InSbS in No. 156
functional: r²SCAN+rVV10
mass density: 5.02 g cm⁻³
cohesive energy E_c: 3.26 eV/atom

CaZn2MnN16H32Cl8 in No. 10
functional: r²SCAN+rVV10
remark: the magnetic order is undecided
highest magnetic moment on any atom: 4.25 μB

Co2Th3N5 in No. 71
functional: r²SCAN+rVV10
shear modulus: 108 GPa
tensile modulus: 277 GPa

MgTi4N5 in No. 87
functional: DFT-r2SCAN
formation enthalpy: -1.81 eV/atom

CsRbWMo2Tc3Sb3Se3 in P21/m
functional: DFT-HSE06
calculated bandgap energy: 0.43 eV

LiGaTe2 in Pna21
functional: DFT-r2SCAN
mass density: 4.56 g cm⁻³
energy relative to competing phases: -26 meV per atom
cohesive energy E_c: 2.98 eV/atom

InSbO4 in No. 14, (10-1) surface
functional: DFT-r2SCAN
specific surface energy: 1.31 J/m²

MgZn2As2 in No. 164
functional: DFT-HSE06
magnetic moment per atom: 0.00 μB per atom

La16AgNi7O32 in No. 2
functional: r²SCAN+U
remark: the magnetic order is undecided
highest magnetic moment on any atom: 1.62 μB
saturation magnetization: 0.01 T
energy by which FM order is favored over the best competing order: -80.2 meV per magnetic atom

Ga2AlN3 in No. 115
functional: DFT-HSE06
calculated bandgap energy: 3.20 eV
lab value: Ga2AlN3 (alloy, P63mc): band gap 4.09 eV (film, photoluminescence peak)

PbSeO4 in No. 141, (100) surface
functional: r²SCAN+rVV10
specific surface energy: 0.34 J/m²

LaHfSiB3O10 in No. 7
functional: DFT-HSE06
atomic volume: 9.9 A^3/atom

chalcopyrite In0.5Ga0.5As, Vac_In× center, In-rich conditions
functional: DFT-r2SCAN
ΔE_f: 3.72 eV

NaPd3AsP5 in No. 15
functional: DFT-PBEsol
formation enthalpy: -0.46 eV/atom

Ca2BiBr in No. 141, carriers: holes
functional: HSE06 with spin-orbit coupling where it matters, at 300 K
HSE06 density-of-states hole mass m_dh: 0.72 m₀

Lu4Pd3 in No. 139
functional: r²SCAN+rVV10
atomic volume: 21.2 A^3/atom

Pt35SiS36 in No. 25
functional: r²SCANh
calculated bandgap energy: 0.75 eV

Mn3Ni2Si in Fd-3m, (111) surface
functional: learned potential, on a structure that it relaxed and DFT didn't
N adsorption energy from a machine-learned potential (geometry optimized with that potential, not DFT): -1.51 eV
O adsorption energy from a machine-learned potential (geometry optimized with that potential, not DFT): -1.81 eV
ΔΔE_ads(N − O) with both relaxation and energies from a machine-learning interatomic potential and no DFT relaxation: 0.30 eV

InTa4Te8 in R3m
functional: DFT-r2SCAN
remark: the magnetic order is undecided
magnetic moment per atom: 0.08 μB per atom

Mg29O28 in No. 123
functional: DFT-r2SCAN
magnetic moment per atom: 0.00 μB per atom

Ni6TlInN2 in Fm-3m
functional: DFT-r2SCAN
mass density: 10.13 g cm⁻³
energy relative to competing phases: 34 meV per atom
cohesive energy E_c: 4.23 eV/atom
density of states at the Fermi level: 0.33 per eV per atom

CuGaAl in No. 216
functional: RPA on RPBE's orbitals, for r²SCAN's lowest face
RPA surface energy: 1.39 J/m²

Cs4Sn(SH)3(SeH)3 in No. 161
functional: DFT-r2SCAN
self-trapping energy E_ST of a hole: 0.77 eV
self-trapped hole level depth: 2.20 eV

LiAg3Se2 in No. 4
functional: r²SCAN+rVV10
mass density: 7.18 g cm⁻³
cohesive energy E_c: 3.17 eV/atom
density of states at the Fermi level: 0.005 per eV per atom